{"formula": "trigonal RhNi3Se8", "sg": "P-3m1", "case": "atomically thin sheet, 1-layer", "xc": "r2SCAN+rVV10", "work function [eV]": 5.55}
{"formula": "monoclinic HfS2Cl2", "sg": "C2/m", "case": "atomically thin sheet, 2-layer", "xc": "rev-vdW-DF2", "cleavage energy [J/m²]": 0.25}
{"formula": "Ti3VC2N2", "sg": "P4/mmm", "case": "Sn substituting for V, 1 in 4", "xc": "PBEsol+DMFT", "largest lasting moment of a d shell in the paramagnet [μB]": 0.340, "largest instantaneous moment of a d shell [μB]": 1.778}
{"formula": "monoclinic Cu2CdGeS3Se(010) surface", "sg": "Cm", "case": "3.9 Å thin film", "xc": "HSE03", "calculated band gap [eV]": 2.61}
{"formula": "Ba8Cu5AuZn2", "sg": "Fmm2", "xc": "DFT (PBEsol)", "density [g/cm³]": 5.631, "mean distance to the nearest neighbour [Å]": 2.912, "lattice constant a [Å]": 9.032, "lattice constant b [Å]": 9.096, "lattice constant c [Å]": 25.04, "mean distance from Au to its 2 nearest neighbours [Å]": 2.701}
{"formula": "FeSnPb2O6", "sg": "R3", "xc": "DFT-LDA", "remark": "doubtful: it relaxed to a cell whose proportions differ from the given one's by over 8%", "volume [Å³ per atom]": 14.0}
{"formula": "cubic TaWCr2", "sg": "Fm-3m", "xc": "DFT (PBEsol)", "elastic constant C44 [GPa]": 87.81, "Poisson's ratio (Hill average)": 0.318, "longitudinal speed of sound in a polycrystal [km/s]": 5.469, "transverse speed of sound in a polycrystal [km/s]": 2.823, "elastic Debye temperature [K]": 391.7}
{"formula": "La2Au3AgSi4", "sg": "P-4m2", "xc": "r2SCAN meta-GGA", "density of states within about 0.4 eV of the Fermi level [states/eV per atom]": 0.305}
{"formula": "Rb2ZrCl4Br2", "sg": "I4/m", "case": "(101) surface, 17.9 Å film", "xc": "HSE12", "electron affinity [eV]": 2.86}
{"formula": "monoclinic Hf3SnSe8", "sg": "P2/m", "case": "atomically thin sheet, 1-layer", "xc": "r2SCAN+D3(BJ)", "cleavage energy [J/m²]": 0.32}
{"formula": "monoclinic AgIn2Te3I(010) surface", "sg": "Cm", "case": "11.1 Å thin film", "xc": "MS-PBEl", "electron affinity [eV]": 4.14}
{"formula": "trigonal InAl2P2Sb(11-20) surface", "sg": "P3m1", "case": "8.1 Å thin film", "xc": "DFT-LDA", "remark": "doubtful: it includes the strain energy of another functional's geometry", "surface energy [J/m²]": 0.59}
{"formula": "2H-tantalum diselenide", "sg": "P63/mmc", "case": "N substitutional on Se (N_Se), 1 out of 16", "xc": "rVV10", "substitution energy [eV]": 0.47}
{"formula": "tetragonal TaRh2Al(110) surface", "sg": "P4/mmm", "case": "10.2 Å thin film", "xc": "DFT (PBEsol)", "density of states within about 0.2 eV of the Fermi level [states/eV per atom]": 0.684}
{"formula": "cubic Mg4Rh7As6", "sg": "Im-3m", "xc": "r2SCAN meta-GGA", "density of states within about 0.4 eV of the Fermi level [states/eV per atom]": 0.333}
{"formula": "tetragonal yttrium niobate", "xc": "GW (G0W0@r2SCAN)", "calculated widest gap near the Fermi level [eV]": 5.887, "calculated gap between filled and empty levels [eV]": 5.887, "experiment": "YNbO4 (monoclinic fergusonite, C2/c): band gap 4.55 eV (powder, UV-vis diffuse reflectance)"}
{"formula": "tetragonal Sc4Ge2N", "sg": "I4/mmm", "case": "C substitutional on N (C_N), 1 out of 5", "xc": "optB88-vdW", "density of states within about 0.4 eV of the Fermi level [states/eV per atom]": 0.626}
{"formula": "Al3BP4", "sg": "Cm", "xc": "evGW0@r2SCAN", "calculated band gap [eV]": 2.17}
{"formula": "orthorhombic Ca2In3", "sg": "Fdd2", "case": "Pb substitutional on In (Pb_In) (site 1 of 2), 1 out of 18", "xc": "vdW-DF-cx", "remark": "doubtful: it includes the strain energy of another functional's geometry", "substitution energy [eV]": -0.02}
{"formula": "monoclinic Zr6NbMoC8", "sg": "C2/m", "xc": "DFT (PBEsol)", "density of states within about 0.4 eV of the Fermi level [states/eV per atom]": 0.261}
{"formula": "MoAl5", "sg": "R-3c, #167", "case": "substitutional Bi on the Al site (next to 10 Al and 2 Mo), 2.5% Bi", "xc": "HSEsol", "density of states within about 0.4 eV of the Fermi level [states/eV per atom]": 0.253}
{"formula": "tetragonal Rb2KMnF6", "sg": "I4/m", "case": "neutral F monovacancy (V_F) (4-fold site), relative to the pure elements, supercell of 30 atoms", "xc": "r2SCAN+rVV10", "remark": "doubtful: it includes the strain energy of another functional's geometry", "defect formation energy [eV]": 4.27}
{"formula": "FePd2Ni6", "sg": "C2/m", "case": "(010) surface, 7.1 Å film", "xc": "DFT (PBEsol)", "density of states within about 0.2 eV of the Fermi level [states/eV per atom]": 1.380, "spin polarisation near the Fermi level [%]": -75.47, "largest spin moment on one atom [μB]": 3.139}
{"formula": "rhombohedral ZnHfO3", "sg": "R-3", "xc": "r2SCAN meta-GGA", "mean electron mass [electron masses]": 0.41}